compound, space group, system, theory, remark, result, lab value
SrTeO4 (001), "P2/c, No. 13", 10.6 Å thick film, BEEF-vdW, -, computed VBM–CBM gap 1.87 eV, -
FeCoAl2, "Pmma, No. 51", "Ga substituting for Al (next to 2 Co and 6 Fe), 1 out of 16", vdW-DF2, doubtful: the result may owe much to the strain of another method's geometry, total spin moment per cell 3.291 Bohr magnetons; maximum local spin moment 1.100 Bohr magnetons, -
tetragonal SrTiO3, -, -, OFR2, -, computed largest eigenvalue gap in the neighborhood of the Fermi level 2.004 eV; computed energy separation between the highest filled and lowest empty states 2.004 eV, "band gap = 3.26 eV (perovskite, single crystal, 3 K, optical absorption)"
Sc2Rh4ZnAgB, I4mm, -, DFT (PBEsol), -, computed VBM–CBM gap 0.00 eV, -